DFT results

formula, space group, case, method, result, expt.
Al3Pd, P2_1/m, "point defect Cd_Al (3-fold site), 3.33% Cd", GGA-PBEsol, a-axis length 3.370 Å; lattice parameter b 8.125 Å; length of lattice vector c 4.953 Å; ⟨d⟩ from the doped site to its 3 NNs 2.773 Å; change in cell volume per atom 1.253 %, -
beta-GaS, P63/mmc, "Ge substituting for Ga, 1 in 16", r²SCAN+D3(BJ), a-axis length 3.590 Å; length of lattice vector c 15.50 Å; ⟨d⟩ from the doped site to its 4 NNs 2.422 Å; change in cell volume per atom 0.524 %, -
ordered Ta0.5Nb0.5C, P-3m1, -, r²SCAN, a-axis length 3.698 Å; length of lattice vector c 8.857 Å, -
AuAcAsH, P3m1, -, r²SCAN, a-axis length 4.458 Å; length of lattice vector c 4.677 Å, -
NiF4, P-1, -, r²SCAN+rVV10, a-axis length 3.048 Å; lattice parameter b 3.050 Å; length of lattice vector c 7.709 Å, -
Al3Ga4InN8, Pm, "point defect C_N (site 3 of 8), 1 in 16", r²SCAN, a-axis length 5.548 Å; lattice parameter b 3.194 Å; length of lattice vector c 10.46 Å; ⟨d⟩ from the doped site to its 4 NNs 1.964 Å; change in cell volume per atom 0.843 %, -
HgZn3SeTe3, R3m, "Al substituting for Hg (site 2 of 2), 25% Al", r²SCAN, a-axis length 4.307 Å; length of lattice vector c 85.42 Å; ⟨d⟩ from the doped site to its 4 NNs 2.681 Å; change in cell volume per atom -0.365 %, -
Cd4Mg2Se5Te, Cm, -, HSE06, a-axis length 22.58 Å; lattice parameter b 4.359 Å; length of lattice vector c 7.553 Å; theoretical density 4.837 g/cc; mean distance to the closest neighbouring atom 2.630 Å; conventional-cell β 109.5 degrees, -
CsClF2, C2/m, "point defect Se_Cl, 1 in 8", r²SCAN, a-axis length 8.454 Å; lattice parameter b 4.966 Å; length of lattice vector c 5.568 Å; ⟨d⟩ from the doped site to its 2 NNs 1.962 Å; change in cell volume per atom 0.028 %, -
CdCeCsSe3, Cmcm, -, GGA-PBEsol, a-axis length 4.358 Å; lattice parameter b 15.79 Å; length of lattice vector c 11.26 Å, "a = 4.388, b = 15.758, c = 11.424 Å (153 K, diffraction, on the paper's own axes)"
MoNbTaP3, P3m1, -, r²SCAN, a-axis length 3.298 Å; length of lattice vector c 9.802 Å, -
AlY3N, Pm-3m, "point defect Ge_Al, 1 in 7", r²SCAN, a-axis length 4.759 Å; ⟨d⟩ from the doped site to its 12 NNs 3.361 Å; change in cell volume per atom -0.642 %, -